LDA run on ZrCrN2 (R-3m) finished: volume = 10 Å³ per atom
MACE-MPA-0 (machine-learned potential) run on Ag4CuNiSn2 (Pm) finished: lowest optical phonon at the zone centre (negative if imaginary) = 53.16 cm⁻¹
MACE-MPA-0+D3(BJ) (machine-learned potential) run on Sr2BiVO6 (I4/m) finished: volume = 14 Å³ per atom
LDA run on GaSc5N6 (P-6m2) finished: hole mass (harmonic mean over directions) = 0.315 m_e
PET-OMAD-S (machine-learned potential) run on NiCu2Zn (P4/mmm), at 6 GPa finished: volume = 11 Å³ per atom [measured: NiCu2Zn (P4/mmm) at ambient pressure: volume = 12.01 Å³/atom (diffraction)]
r2SCAN+rVV10 run on GaAlSb2 (Cm), -1% biaxial strain in the (001) plane finished: density of states within about 0.2 eV of the Fermi level = 0.375 states/eV per atom
PBEsol run on LiCa3MgB3N6 (R-3m), +3.6% biaxial strain in the (0001) plane, other dimensions held finished: static dielectric constant = 27
optB88-vdW run on Rb4RhAuC4 (P-3m1) finished: formation energy = 0.0 eV per atom
PBE+U run on CaFe2TiO6 (R3) (remark: doubtful) finished: mean electron effective mass = 8.42 electron masses
RPBE run on PbCaFeTaO6 (F-43m) finished: net magnetic moment = 0.5 μB per atom
MACE-MPA-0 (machine-learned potential) run on ordered Hf0.8Ti0.2O2 (C2/m) finished: shear modulus (Hill average) = 105.6 GPa, Young's modulus (Hill average) = 277.3 GPa, Poisson's ratio (Hill average) = 0.313, longitudinal speed of sound in a polycrystal = 6.346 km/s, transverse speed of sound in a polycrystal = 3.311 km/s, elastic Debye temperature = 502.1 K
PBEsol run on SnSrHf2O6 (P4/mmm) finished: computed smallest direct gap = 2.974 eV
MACE-MPA-0 (machine-learned potential) run on Li5MoNAs2 (P4/mmm) finished: volume = 14 Å³ per atom
PBEsol run on ordered Mg0.75Cd0.25O (Pm-3m), -1% biaxial strain in the (110) plane finished: density = 4.941 g/cm³, mean distance to the nearest neighbour = 2.176 Å, shortest distance from O to its first shell of neighbours = 2.176 Å, longest distance from O to its first shell of neighbours = 2.194 Å, strain normal to the (110) plane = 0.682 %
Vashishta (force field) run on carborundum (P3m1), +2.25% shear strain between [0001] and [1-100] finished: energy relative to the unstrained cell = 2.033 meV/atom, shear stress = 2.792 GPa
HSE06@PBE run on AlB2P2As (Imm2), -3% uniaxial strain along [010], other dimensions held finished: computed smallest direct gap = 1.160 eV
PBE run on InGaO3 (R-3), +2% biaxial strain in the (0001) plane, other dimensions held finished: computed smallest direct gap = 1.381 eV [measured: unstrained InGaO3 (β-Ga2O3 type, C2/m): band gap = 3.3 eV (approximate)]
PBE run on CoNiSi4 (R-3m), -0.75% uniaxial strain along [11-20] finished: density of states at the Fermi level = 0.194 states/eV per atom, energy relative to the unstrained cell = 0.465 meV/atom, uniaxial stress, positive in tension = -1.574 GPa
PET-OMat-S (machine-learned potential) run on ordered Ga0.5In0.25Al0.25P (P3m1), P3m1 order with 40% unlike pairs finished: volume = 22 Å³ per atom
PBEsol run on ordered In0.2Ga0.4Al0.4Sb (Imm2), -2% biaxial strain in the (100) plane finished: longest distance from Sb to its first shell of neighbours = 2.772 Å, strain normal to the (100) plane = 1.401 %
PBE run on Sm2Mn2CoSi5 (Ibam) finished: lattice constant a = 9.551 Å, lattice constant b = 11.94 Å, lattice constant c = 5.495 Å
MACE-MPA-0 (machine-learned potential) run on CoPtAl5 (Cm) finished: volume = 14 Å³ per atom
LDA run on lithium niobate-type TiFeO3 (remark: not the ground state) finished: volume = 10 Å³ per atom [measured: TiFeO3 (R-3): volume = 10.53 Å³/atom (diffraction)]
PBE run on B20 ruthenium monosilicide, -0.75% biaxial strain in the (110) plane finished: volume = 13 Å³ per atom
PBE run on AgScO2 (R-3m) finished: computed smallest direct gap = 2.614 eV
PBEsol run on HfSnGe2O8 (I-4), -1.6% uniaxial strain along [001] finished: mean transverse strain = 0.380 %
PBE run on Cd4Te3Se (P-43m), -1% biaxial strain in the (111) plane finished: energy relative to the unstrained cell = 1.753 meV/atom, mean in-plane stress, positive in tension = -0.695 GPa
PBEsol run on L12 Ni3Fe (Pm-3m) finished: volume = 11 Å³ per atom [measured: volume = 11.14 Å³/atom (diffraction)]
PBE0 run on Sn2GeSeTe2 (P-3m1) finished: computed smallest direct gap = 0.896 eV
PBEsol run on ordered K0.5Li0.5BiO3 (R3), on the lattice of KLiNb2O6 finished: mean electron effective mass = 0.63 electron masses
r2SCAN+rVV10 run on AlNbP2Cl2 (P2/m) (remark: doubtful) finished: density of states within about 0.2 eV of the Fermi level = 0.518 states/eV per atom
PET-MAD-S 1.6 (machine-learned potential) run on NbW7 (P2/m) finished: volume = 16 Å³ per atom